When rhombohedral Ge$_{13}$Si (R3m) (-1.5% biaxial strain in the (10-10) plane) is calculated with PBEsol0, the theoretical smallest direct gap is 1.288 eV. When rhombohedral ordered GaSe$_{0.5}$S$_{0.5}$ (R3m) is calculated with LDA, the theoretical smallest direct gap is 0.912 eV. When tetragonal GaInPAs (P$\bar{4}$m2) (+1.5% biaxial strain in the (001) plane) is calculated with PBE, the theoretical smallest direct gap is 0.387 eV. When rhombohedral NaPO$_3$ (R$\bar{3}$c) (+1.5% biaxial strain in the (0001) plane) is calculated with r²SCAN, the theoretical smallest direct gap is 4.413 eV. We ran PBEsol on tetragonal Zn$_2$MgCdSe$_4$ (P$\bar{4}$2m) (+0.8% biaxial strain in the (110) plane) and found that its theoretical smallest direct gap is 1.038 eV. We ran PBEsol+D3(BJ) on monoclinic LiCsH$_4$SO$_5$ (Cm) and found that its theoretical smallest direct gap is 4.950 eV. We ran mBJ on In4PAs2Sb (Pmm2) (-1.2% biaxial strain in the (001) plane) and found that its theoretical smallest direct gap is 0.383 eV. When half-Heusler CoZrSb is calculated with HSE06, the theoretical smallest direct gap is 2.575 eV. We ran GW (G0W0 from PBE) on trigonal SnSi$_2$C$_3$ (P3m1) and found that its theoretical smallest direct gap is 2.356 eV. We ran HSE06@PBE on orthorhombic Li$_2$S$_3$ (Cmc2$_1$) and found that its theoretical smallest direct gap is 3.027 eV. When wurtzite SiC (started as wurtzite) is calculated with r2SCAN+D3(BJ), the theoretical smallest direct gap is 4.508 eV. In the lab, SiC (cubic, F-43m) shows a smallest direct gap of 6.0 eV (300 K). We ran LDA (VWN)+SOC on CdCl2 (R-3m) (-1.5% biaxial strain in the (0001) plane) and found that its theoretical smallest direct gap is 3.372 eV. In the lab, unstrained CdCl2 (R-3m) shows a band gap of 6.4 eV (single crystal, near-normal-incidence reflectance). When rhombohedral Sc$_2$O$_3$ (R3m) (-2.4% uniaxial strain along [11-20]) is calculated with r²SCAN, the theoretical smallest direct gap is 4.050 eV. When unstrained Sc2O3 (bixbyite, Ia-3) is measured, the band gap is 6.3 eV. We ran PBEsol on orthorhombic ZnGeN2 (Pna21) (+3% biaxial strain in the (001) plane, other dimensions held) and found that its theoretical smallest direct gap is 1.528 eV. Experimentally, unstrained ZnGeN2 (Pna21) has a band gap of 3.2 eV (powder, diffuse reflectance at room temperature). We ran TPSS on rhombohedral HfSnPb$_2$O$_6$ (R3m) (-4.5% uniaxial strain along [11-20]) and found that its theoretical smallest direct gap is 2.916 eV. We ran PBE+D3(BJ) on β-cristobalite SiO$_2$ (Fd$\bar{3}$m) (+1.2% uniaxial strain along [001]) and found that its theoretical smallest direct gap is 6.173 eV. Experimentally, unstrained SiO2 (P42/mnm) has an optical gap of 8.75 eV (single crystal, 290 K, optical absorption threshold).